Compound  Symmetry  System  Method  Remark  Result  experiment
Pd4Ag5  Immm  +3% biaxial strain in the (100) plane  EAM (force field)  -  strain energy 16.21 meV atom⁻¹; mean biaxial stress (tension positive) 5.224 GPa  -
Re1 Ta1 Te4  No. 59  -  PET-OMat-S (machine-learned potential)  doubtful: it includes the strain energy of another functional's geometry  ΔHf -0.2 eV atom⁻¹  -
Ag1 Ni4 Se8  No. 216  +2.4% [111] uniaxial strain  DFT-r2SCAN  -  density of electronic states g(E) within roughly 0.4 eV on either side of the Fermi level 0.555 states/eV per atom; strain energy 2.292 meV atom⁻¹; longitudinal stress in uniaxial tension (+) or compression (−) 1.595 GPa  -
cubic TiS2  No. 227  -  rSCAN  -  atomic volume 20 A^3/atom  TiS2 (C2/m): volume 39.12 Å³/atom (diffraction)
Co1 Cu1 Ni2 Pd4  No. 99  +2% biaxial strain in (001), no Poisson relaxation  DFT-PBEsol  doubtful: the k-mesh, or the interpolation on it, may be too coarse  net magnetization 0.6 μ_B/atom  -
C18H12N4  P-1  +3% biaxial strain in the (001) plane, other dimensions held  vdW-DF2  -  calculated minimum direct energy gap 1.714 eV  -
C28H12F4N4O2S2  P-1  -  HSE06+D3(BJ)  -  calculated bandgap energy 0.7 eV  -
Cd2 In1 La1 Si1  No. 107  -  DFT-r2SCAN  -  ΔHf -0.4 eV atom⁻¹  -
Ca1 Mo2 O8 Pb1  No. 82  -  DFT-PBEsol  -  atomic volume 14 A^3/atom  -
Co6 Ir1 Pt1  No. 123  -  DFT-PBEsol  -  net magnetization 1.2 μ_B/atom  -
NiAl2S4  C2/m  -  PET-OMat-S (machine-learned potential)  not the ground state  shear modulus (VRH average) 34.62 GPa; isotropic Young's modulus in the Voigt–Reuss–Hill (VRH) scheme 90.57 GPa; VRH Poisson's ratio 0.308; longitudinal wave speed cL in a polycrystal 6.048 km/s; transverse wave speed cT in a polycrystalline solid 3.185 km/s; Debye temperature from elastic constants 414.4 K  -
1T-HfSe2  -  +3% [1-100] uniaxial strain  HLE17  -  conduction-band effective mass 0.56 m0  -
Ti5WCo4  P4/mmm  -  PET-OMat-S (machine-learned potential)  -  ΔHf -0.3 eV atom⁻¹  -
C7H7ClO4  No. 2  under 2 GPa  DFT (LDA)  doubtful  conduction-band effective mass 6.20 m0  -
Ag1 La1 O2  No. 194  -  DFT-HSE06  -  calculated bandgap energy 4.2 eV  -
Ge2 In2 Te7  No. 227  -  SevenNet-0 (machine-learned potential)  -  atomic volume 32 A^3/atom  -
C1 Sn1  No. 187  -  PET-MAD-S 1.6 (machine-learned potential)  -  ΔHf 1.6 eV atom⁻¹  -
N2 Nb1 Ti1  No. 123  (001) biaxial strain, ε = -1.6%  LAK  -  calculated bandgap energy 0.0 eV  -
As1 S5 Sc3 Y3  No. 8  -  DFT-r2SCAN  -  density of electronic states g(E) within roughly 0.4 eV on either side of the Fermi level 0.453 states/eV per atom  -
K1 Li1 O2 Zn1  No. 12  +1.2% [001] uniaxial strain  DFT-r2SCAN  -  lattice constant a 10.77 angstrom; length of lattice vector b 3.329 angstrom; cell parameter along the c axis 8.304 angstrom; crystallographic density Dx 3.711 g cm⁻³; avg. NN distance rNN 2.120 angstrom; shortest O nearest-neighbour distance 1.918 angstrom  -
ilmenite CdTiO3  -  -  PET-OMAD-S (machine-learned potential)  -  atomic volume 12 A^3/atom  volume 11.85 Å³/atom (diffraction)
Al5 Co2 Ni1  No. 166  under 3 GPa  DFT-PBEsol  -  atomic volume 13 A^3/atom  -
B2 Fe1 Os2 Zr1  No. 65  spin-parallel state  DFT-r2SCAN  doubtful  atomic volume 12 A^3/atom  -
ordered Ga0.5Al0.5Bi  No. 40  -  DFT (LDA)  doubtful: it includes the strain energy of another functional's geometry  ΔE vs. I-42d order -0.756 meV atom⁻¹  -
Sr2Cu6Sn  C2/m  -  DFT-r2SCAN  -  ΔHf -0.1 eV atom⁻¹  -
Cl1 H3 Pb1  No. 36  under 1 GPa  HSE06+D3  -  conduction-band effective mass 0.39 m0  -
magnesiocoulsonite (MgV2O4)  -  -  DFT-PBEsol  not the ground state  net magnetization 0.5 μ_B/atom  -
Al1 Fe1 Nd3 S7  No. 173  -  DFT-PBE  -  atomic volume 22 A^3/atom  -
Ga1 In1 S3  No. 169  (0001) biaxial strain, ε = -1%  PET-OMAD-S (machine-learned potential)  -  strain energy 0.846 meV atom⁻¹; mean biaxial stress (tension positive) -0.602 GPa  -
Cd3 Hg1 Se2 Te2  No. 160  -  DFT-r2SCAN  doubtful: the gap is so narrow that the bands may be inverted  conduction-band effective mass 0.04 m0  -
Bi4 Mg2 Pt4 Ti1 Zr1  No. 82  -  DFT-PBEsol  -  atomic volume 22 A^3/atom  -
Ba1 Pd2 S4  No. 11  (001) biaxial strain, ε = +1.6%  DFT-HSE06  -  calculated minimum direct energy gap 2.096 eV  -